K3AuC4N4 (R3c); vdW-DF3-opt2; formation enthalpy: -0.21 eV/atom
ordered Ge0.75Si0.25 (P3m1), +2% biaxial strain in (0001), no Poisson relaxation; Tersoff (force field); strain energy per atom: 10.83 meV atom⁻¹; mean in-plane stress (negative in compression): 3.785 GPa
CN (Pnnm), -4.5% isotropic strain within the (010) plane; HSE06; cell volume per atom: 5.7 A^3/atom
MgSeO4 (magnesium selenate) (I-4); PBEsol; elastic constant C33: 17.18 GPa; elastic constant C44: 5.93 GPa; isotropic Poisson ratio (VRH): 0.272; polycrystalline P-wave velocity: 2.938 km s⁻¹; transverse elastic wave velocity in the polycrystal: 1.644 km s⁻¹; θD^el: 205.0 K
Y2IrAgC (P4/mmm); PBEsol; K0: 126 GPa
Ta3ZrVN5 (P3m1), constrained to the Ta3NbVN5 lattice; r²SCAN; intrinsic resistivity at 300 K: 27.2 μΩ cm
IrCu (P4/nmm); r²SCAN; ρph(300 K) in the ab plane: 15.25 μΩ cm; phonon-limited resistivity along the c axis at 300 K: 14.35 μΩ cm; electron-phonon coupling strength λ: 0.315; electronic MFP λe (T = 300 K): 8.345 nm
SrAl2O4 (strontium aluminate) (C2), -1.5% isotropic strain within the (010) plane; LDA; calculated band gap: 4.18 eV [experimental value: unstrained SrAl2O4 (P21): band gap 6.5 eV]
Mg2HgO3 (C2/c); r²SCAN; formation enthalpy: -1.94 eV/atom
SrMnF6 (R-3m); RS-DDH; calculated band gap: 6.98 eV
La3YIn4S12 (Pm); r²SCAN; conduction-band effective mass: 0.95 m_0
Ti5Mo (P-1); r²SCAN; lowest q = 0 optical phonon frequency ν_opt (minus sign if imaginary): 115.0 1/cm
ordered ScOI0.75Br0.25 (Cm); DD-r2SCANH+SOC; calculated band gap: 3.68 eV
BaHgSe2 (Amm2), +2% [100] uniaxial strain, lateral dimensions fixed; r²SCAN; lowest q = 0 optical phonon frequency ν_opt (minus sign if imaginary): 23.94 1/cm; average electronic part of the relative permittivity: 6.651; zero-frequency electronic refractive index (directional average): 2.579
Lu2PdAg (P4/mmm), +1.5% [110] uniaxial strain; HSE06; strain energy per atom: 1.305 meV atom⁻¹; σ_uniaxial (tensile > 0): 1.392 GPa
Ta2GeC (R3m); PET-OMat-S (machine-learned potential); elastic constant C44: 149.8 GPa; isotropic Poisson ratio (VRH): 0.270; polycrystalline P-wave velocity: 5.291 km s⁻¹; transverse elastic wave velocity in the polycrystal: 2.969 km s⁻¹; θD^el: 406.0 K
Mn2CoZn (P4mm), +0.75% isotropic strain within the (100) plane; PET-OMat-S (machine-learned potential) (remark: without LO-TO splitting); highest-frequency Γ mode without LO–TO splitting: 239 1/cm
SrO3 (Aea2), +4.5% shear strain between [100] and [010]; PBEsol; lowest q = 0 optical phonon frequency ν_opt (minus sign if imaginary): 58.06 1/cm; average electronic part of the relative permittivity: 3.107; zero-frequency electronic refractive index (directional average): 1.763
ordered Hf0.5Zr0.5Mn2 (F-43m), +1% [110] uniaxial strain; AM05; DOS near EF (about ±0.2 eV): 1.097 states/eV per atom; DOS spin polarization near EF: 37.06 %; maximum local spin moment: 0.868 μ_B
Ge2N2O (Cmc21), +2% [010] uniaxial strain; PBEsol (remark: without LO-TO splitting); highest-frequency Γ mode without LO–TO splitting: 880 1/cm
KRbLi2ZrTe4 (P2); PBEsol; calculated band gap: 1.43 eV
TiAl3-type VPd3, +2% isotropic strain within the (001) plane; MACE-MPA-0 (machine-learned potential); cell volume per atom: 15.1 A^3/atom [experimental value: unstrained VPd3 (I4/mmm): volume 14.34 Å³/atom (diffraction)]
Cd6SSe5 (P3m1); Stillinger-Weber (force field); cell volume per atom: 27.2 A^3/atom
ordered HgGe0.5Si0.5As2 (I-4); mBEEF; cell volume per atom: 24.5 A^3/atom
Y3RuAl3Sn2 (P-62m); MACE-MPA-0 (machine-learned potential) (remark: without LO-TO splitting); highest-frequency Γ mode without LO–TO splitting: 313 1/cm
ordered Li0.5Rb0.5NaS (P4mm); PET-OMAD-S+D3(BJ) (machine-learned potential); cell volume per atom: 23.0 A^3/atom
Li7TaO6 (R3), -2.25% biaxial strain in the (11-20) plane; rev-vdW-DF2; calculated lowest direct bandgap: 4.813 eV
LaAuGe2 (R-3m); r2SCAN+rVV10; DOS near EF (about ±0.2 eV): 0.207 states/eV per atom; Fermi-surface average of vF: 5.814 10⁵ m/s; directionally averaged resistivity–mean free path product: 36.19 10⁻¹⁶ Ω m²; resistivity–mean free path product in the basal plane: 32.87 10⁻¹⁶ Ω m²; bulk resistivity × MFP, c direction: 45.33 10⁻¹⁶ Ω m²
Rb2Zn2PAs (P-6m2), on the lattice of K2Zn2PAs; MS2; calculated lowest direct bandgap: 1.013 eV
ZrNbAl4 (P6/mmm); r²SCAN; formation enthalpy: -0.35 eV/atom
ordered Mg0.8Zn0.2S (R3m); LDA; conduction-band effective mass: 0.21 m_0
InGa4AlSb6 (P3m1); PET-OMAD-S (machine-learned potential) (remark: without LO-TO splitting); highest-frequency Γ mode without LO–TO splitting: 316 1/cm